First-principles data

formula & space group & system & theory & remark & volume [Å³/atom] & experimental value \\
\hline
Ti4SiC2S & P-6m2 & - & BEEF-vdW & - & 12.8 & - \\
LiScTe2 & P-3m1 & - & r²SCAN+D3(BJ)-ATM & - & 25.4 & - \\
HgBe3S2Se2 & Pmm2 & +1.6% biaxial strain in the (001) plane & DFT (PBEsol) & - & 18.2 & - \\
TaIrSi & F-43m & -0.75% biaxial strain in the (001) plane & DFT (PBEsol) & - & 17.0 & unstrained TaIrSi (Pnma): volume 14.64 Å³/atom (diffraction) \\
F₆GaLa & R-3 & - & SevenNet-l3i5 (machine-learned potential) & doubtful & 19.2 & - \\
MgSnZn2Te4 & I-4 & - & PET-OMAD-S (machine-learned potential) & - & 33.0 & - \\
Ag₄Ni & Fmmm & - & hybrid DFT (HSE06) & - & 16.2 & - \\
ordered CdS₀.₂₅Se₀.₇₅ & R3m & - & DFT (PBEsol) & - & 27.2 & - \\
Ag₃C₃N₃STe₂ & Cm & - & DFT (r2SCAN) & - & 27.0 & - \\
ordered Cs₀.₂₅K₀.₂₅Rb₀.₅MgP & I4mm & - & AM05 & - & 27.0 & - \\
AlSiP & R3m & - & DFT (PBEsol) & - & 20.4 & - \\
V3SnN & Pm-3m & - & HSE12s & - & 12.5 & - \\
CoCuIn3 & P3m1 & +3% biaxial strain in the (11-20) plane & SevenNet-0 (machine-learned potential) & - & 19.0 & - \\
InNY₃ & Pm-3m & +1.5% equibiaxial strain in (001) & hybrid DFT (HSE06) & - & 22.7 & - \\
HfO₃Zn & R3c & - & DFT (PBEsol) & - & 11.5 & - \\
ordered MgS₀.₅Se₀.₂₅Te₀.₂₅ & C2/m & - & DFT (r2SCAN) & - & 20.5 & - \\
Al₃PtSi₂Zr₃ & P-62m & - & DFT (r2SCAN) & - & 17.0 & - \\
MgSn₂ & C2/m & - & PET-OMat-S (machine-learned potential) & doubtful: it relaxed to a cell whose proportions differ from the given one's by over 8% & 26.0 & - \\
monoclinic LiMnO₂ & C2/m & - & DFT (PBEsol) & not the ground state & 9.2 & LiMnO2 (Pmmn): volume 9.26 Å³/atom (diffraction) \\
AsBaO₈PZr & Cm & - & hybrid DFT (HSE06) & - & 15.7 & - \\
ordered InSb₀.₂₅P₀.₇₅ & Cm & - & r²SCAN+D4 & - & 27.6 & - \\
Al3GaPSb3 & Amm2 & - & MACE-MPA-0 (machine-learned potential) & - & 27.4 & - \\
As₅Ga₆P & P-4m2 & - & DFT (r2SCAN) & - & 22.3 & - \\
BaO₃Os & Pm-3m & pressurized to 4 GPa & BEEF-vdW & - & 13.2 & - \\